First-principles data

pyrite-type GeN2, biaxially strained by +1% in the (001) plane / QSGW / calculated band gap: 4.44 eV
C10H7N3 [No. 2], +2.4% biaxial strain in (010), no Poisson relaxation / rSCAN / calculated band gap: 2.40 eV
CaS (calcium sulfide) [No. 194] / HSE12s / calculated band gap: 3.94 eV; vs experiment: CaS (Fm-3m): band gap 4.43 eV (roughly, an indirect gap between Γ and X, at an unstated temperature)
In4Ag5Ni [No. 12], biaxially strained by -1.2% in the (001) plane / rMS-RPBEl / calculated band gap: 0.00 eV
PdPt3S8 [No. 166] / r2SCAN+D3(BJ) / calculated band gap: 0.56 eV
tongbaite (chrome carbide), at p = 4.5 GPa / OFR2 / calculated band gap: 0.00 eV; vs experiment: Cr3C2 (Pnma) at ambient pressure: band gap 0 eV (metallic, no gap)
SnPb4S3Se2 [No. 139], ε_[110] = +1%, uniaxial / hybrid DFT (HSE06) / calculated band gap: 0.52 eV
orthorhombic perovskite calcium zirconate, +1.6% [010] uniaxial strain, lateral dimensions fixed / DFT-PBEsol / calculated band gap: 4.02 eV
SbAl2NAs2 [Imm2], on the lattice of SbGa2NAs2 / vdW-DF2 / calculated band gap: 0.00 eV
corundum-type indium oxide [No. 167], ε_[1-100] = -3%, uniaxial / DSH / calculated band gap: 3.55 eV; vs experiment: unstrained In2O3 (corundum (α), R-3c): optical gap 3.7 eV
rock-salt KBr [Fm-3m], -3% uniaxial strain along [111] / DD-RSH-CAM / calculated band gap: 7.58 eV; vs experiment: unstrained KBr (NaCl structure, Fm-3m): band gap 7.5 eV (approximate value)
LaPS [Pnma], -1.5% uniaxial strain along [100] / hybrid DFT (HSE06) / calculated band gap: 0.77 eV
MoP2 [Cmc21] / WC / calculated band gap: 0.00 eV; vs experiment: band gap 0 eV (orthorhombic Cmc21, metallic, no gap)
CoCdF5 [No. 71], ferromagnetic / DFT-PBEsol / calculated band gap: 0.00 eV
Al5CuNi2Co2 [No. 10] / DFT (r2SCAN) / calculated band gap: 0.00 eV
NiCr2B2 [No. 71] / hybrid DFT (HSE06) / calculated band gap: 0.00 eV
C2H6Se6 [No. 14] / PBE0 / calculated band gap: 2.03 eV
Nb3SbO8F4 [No. 25] / evGW0@r2SCAN / calculated band gap: 4.11 eV
Ga2Ru3B2 [No. 65], ε_[001] = +1.2%, uniaxial / PBEsol+DMFT / calculated band gap: 0.00 eV
PdIrCa [No. 74], in the unit cell of CaIrNi / r2SCAN+rVV10 / calculated band gap: 0.00 eV
RuTa15 [No. 221] / DFT-PBEsol / calculated band gap: 0.00 eV
Al2Cd2Se3Te2 [No. 164], +3% biaxial strain in (0001), no Poisson relaxation / r2SCAN0 / calculated band gap: 2.82 eV
C4H9PO4S [No. 7] / HSE06+D3 / calculated band gap: 5.36 eV
Ga2Co3Mn [No. 164], at p = 6 GPa / DFT-PBEsol / calculated band gap: 0.00 eV